| Formula | Space group | Case | Method | Remark | Result | lab value |
|---|---|---|---|---|---|---|
| rhombohedral cadmium metastannate (11-20) | - | 11.0 Å film | r2SCAN+D3(BJ) | - | E_vac − E_VBM 7.0 eV | - |
| ReMo2WS8 | Pm | atomically thin sheet, 1 layer | DFT (PBEsol) | - | density of states within about 0.2 eV of the Fermi energy 0.397 states/eV per atom | - |
| Ru2Mg3 (0 0 1) | P4132 | 6.9 Å film | DFT (PBE) | - | WF 3.4 eV | - |
| CrTiC2 | R-3m | neutral Cr vacancy, 28-atom cell, from the pure elements | DFT (PBE) | doubtful: it includes the strain energy of another functional's geometry | ΔE_f 4.5 eV | - |
| monoclinic GaTe | C2/m | - | HSE06@PBE | - | theoretical smallest direct gap 1.306 eV | band gap 1.64 eV (single crystal, 295 K, optical absorption) |
| tetragonal indium(II) telluride (1 0 1) | I4/mcm | 5.5 Å film | DFT-LDA | - | CBM depth below vacuum 4.4 eV | - |
| ordered Hf0.5Zr0.5S1.5Se0.5 | Cm | - | optB88-vdW | doubtful | CBM effective mass 0.55 mₑ | - |
| lanthanum silver oxysulfide (1 0 0) | P4/nmm | 8.2 Å film | DFT (PBE) | - | surface energy γ 0.7 J/m2 | - |
| MoPt | Pmma | (001) surface, 19.6 Å film | MACE-MPA-0 (machine-learned potential) | - | surface energy γ 2.2 J/m2 | - |
| arsenious sulfide | - | atomically thin sheet | DFT (PBEsol) | - | lattice parameter a 5.857 Å; unit-cell edge length b 8.514 Å; thickness d from the bottommost to the topmost atom 2.554 Å | - |
| lautite (CuAsS) | Pnma | (0 1 0) surface plane, 3.8 Å film | rSCAN | doubtful: it includes the strain energy of another functional's geometry | surface energy γ 0.4 J/m2 | - |
| ordered W0.5Mo0.5SSe | P-6m2 | neutral O in an interstitial position, 24-atom cell, from the pure elements | DFT-LDA | doubtful: it includes the strain energy of another functional's geometry | ΔE_f 0.2 eV | - |
| Ga3Cs4BSe12 | P1 | - | DFT (PBE) | - | volumetric mass density 4.113 g/cc; avg. NN distance r_NN 2.596 Å; lattice parameter a 6.793 Å; unit-cell edge length b 7.921 Å; lattice constant c 13.27 Å; average distance from B to its 4 nearest neighbors 2.077 Å | - |
| ilmenite lithium metaniobate | - | Nb-site Hf, 1 in 8 | DFT (PBE) | - | cell spin magnetic moment 1 Bohr magnetons; max. atomic spin moment m_s 0.080 Bohr magnetons | - |
| rock salt rubidium chloride | Fm-3m | neutral Rb self-interstitial, 32-atom cell | HSE06 hybrid DFT | - | theoretical largest spacing between adjacent energy levels near the Fermi level 6.012 eV; theoretical gap between the highest occupied and lowest unoccupied levels 0.000 eV; max. atomic spin moment m_s 0.007 Bohr magnetons | undoped RbCl (Fm-3m): band gap 8.3 eV |
| ordered Ba0.5Ca0.5ZrO3 | I-42m | - | r2SCAN meta-GGA | - | lattice parameter a 5.773 Å; lattice constant c 8.393 Å; volumetric mass density 5.412 g/cc; avg. NN distance r_NN 2.205 Å; average distance from Zr to its 6 nearest neighbors 2.102 Å | - |
| diamond-cubic germanium | Fd-3m | substitutional P, 1 in 32 | DFT (PBEsol) | - | substitution energy 0.6 eV | - |
| Ga3PAs2 (11-20) | P3m1 | 7.9 Å film | PBE0@PBE | - | theoretical smallest direct gap 2.857 eV | - |
| orthorhombic tungsten(IV) telluride | - | - | DFT (PBE) | - | density of states within about 0.4 eV of the Fermi energy 0.288 states/eV per atom | - |
| ordered W0.75Mo0.25O3 | Pmm2 | neutral O vacancy (site 1 of 5), 32-atom cell | DFT (PBE) | doubtful | cell spin magnetic moment 0.215 Bohr magnetons; max. atomic spin moment m_s 0.075 Bohr magnetons | - |
| Si2CGe (11-20) | P3m1 | 6.8 Å film | DFT (PBEsol) | - | CBM depth below vacuum 4.4 eV | - |
| TaTi | Cmmm | - | DFT (PBEsol) | - | density of states within about 0.2 eV of the Fermi energy 1.706 states/eV per atom; average electron speed at the Fermi level 3.681 10⁵ m/s | - |
| plumbous fluoride | P212121 | - | DFT (PBEsol) | - | theoretical bandgap 4.1 eV | PbF2 (Fm-3m): band gap 5.84 eV (298 K, reflectance) |
| BaAg2Se2 | I4/mmm | neutral H interstitial, 25-atom cell, from the pure elements | PET-OMAD-S (machine-learned potential) | - | ΔE_f 1.2 eV | - |
| cobalt sulfoantimonide (0 0 1) | P213 | 8.8 Å film | LDA+U | doubtful: it includes the strain energy of another functional's geometry | surface energy γ 1.2 J/m2 | - |
| hexagonal caesium magnesium chloride (11-20) | P63/mmc | 11.2 Å film | HSE06@PBE | - | CBM depth below vacuum 1.9 eV | - |
| ordered Ga0.5Al0.5P | P3m1 | neutral Ga vacancy, 36-atom cell, from the pure elements | r2SCAN meta-GGA | doubtful | ΔE_f 4.8 eV | - |
| SnZnAu2Te4 | I-42m | Sn-site Al, 1 in 4 | DFT (PBEsol) | - | density of states within about 0.4 eV of the Fermi energy 0.254 states/eV per atom | - |
| SnPt3PdTi4Si3 | R3m | - | AM05 | doubtful: it includes the strain energy of another functional's geometry | ΔH_f -0.8 eV atom⁻¹ | - |
| GaB2P3 | I-4m2 | P-site Ge (next to 2 B), 1 in 15 | RPBE | - | theoretical gap between the highest occupied and lowest unoccupied levels 0.000 eV | - |
| ordered SrHf0.5Zr0.5O3 (1 0 0) | I4/m | 8.7 Å film | DFT (PBE) | - | surface energy γ 1.1 J/m2 | - |
| In6Te2Se3S | Cm | - | PET-OMAD-S+D3(BJ) (machine-learned potential) | - | bulk modulus K 29 GPa | - |